Simulation summary

Calculations on Cu$_{3}$Nb (P4/nmm, no. 129) with r²SCAN yield a bulk modulus of 163 GPa.
With r²SCAN, we obtain for LaSb3Te7Se2 (C2221) a bulk modulus of 17 GPa.
With r²SCAN, we obtain for V$_{2}$GaNa$_{3}$O$_{4}$ (R$\bar{3}$m, no. 166) a bulk modulus of 84 GPa.
Calculations on RhAlSe$_{3}$ (R3m, no. 160) with r2SCAN+rVV10 yield a bulk modulus of 47 GPa.
Calculations on Ba3MgTe2S3 (P63/m) with r2SCAN+rVV10 yield a bulk modulus of 29 GPa.
Calculations on CdPbSiS$_{4}$ (Ama2, no. 40) with r2SCAN+rVV10 yield a bulk modulus of 45 GPa.
Calculations on Sc2Mg6N (P-3m1) with r²SCAN yield a bulk modulus of 55 GPa.
With r²SCAN, we obtain for Mo$_{2}$TiC$_{3}$ (P6$_{3}$/mmc, no. 194) a bulk modulus of 332 GPa.
With r²SCAN, we obtain for LiIr2Ga2Sn (P63/mmc) a bulk modulus of 147 GPa.
Calculations on Li4In11Sb (I4/mmm) with r2SCAN+rVV10 yield a bulk modulus of 43 GPa.
With r²SCAN, we obtain for pyrite-type ZnS$_{2}$ a bulk modulus of 81 GPa.
With r2SCAN+rVV10, we obtain for Mn$_{6}$Sb$_{2}$S$_{9}$ (P$\bar{3}$1m, no. 162) a bulk modulus of 72 GPa.
With r²SCAN, we obtain for Al$_{2}$PtNiSi$_{2}$ (P$\bar{4}$m2, no. 115) a bulk modulus of 159 GPa.
Calculations on Ti$_{3}$Ge (Pm$\bar{3}$m, no. 221) with r2SCAN+rVV10 yield a bulk modulus of 135 GPa.
Calculations on Ga$_{4}$Si (I4/m, no. 87) with GGA-PBEsol yield a bulk modulus of 64 GPa.
Calculations on Pt$_{4}$Y$_{4}$O$_{13}$ (Imm2, no. 44) with r²SCAN yield a bulk modulus of 194 GPa.
With r²SCAN, we obtain for cubic Laves phase Mo$_{2}$Zr a bulk modulus of 196 GPa. In experiments on it, the bulk modulus is 200.4 GPa (longitudinal and transverse sound velocities).
Calculations on TcVSi (P$\bar{6}$2m, no. 189) with r²SCAN yield a bulk modulus of 226 GPa.
Calculations on NaSiC2 (F-43m) with r²SCAN yield a bulk modulus of 81 GPa.
With r2SCAN+rVV10, we obtain for ZrScLi$_{2}$Sb$_{8}$O$_{15}$N (C2, no. 5) a bulk modulus of 50 GPa.
Calculations on La3BiO3 (C2/c) with r²SCAN yield a bulk modulus of 59 GPa.
Calculations on AlZnBiSe$_{4}$ (P4/nnc, no. 126) with r2SCAN+rVV10 yield a bulk modulus of 39 GPa.
With GGA-PBEsol, we obtain for PbNb$_{5}$Ti$_{2}$Zr$_{2}$ (P4/mmm, no. 123) a bulk modulus of 134 GPa.
With r2SCAN+rVV10, we obtain for HgBiBa$_{2}$O$_{6}$ (Fm$\bar{3}$m, no. 225) a bulk modulus of 119 GPa.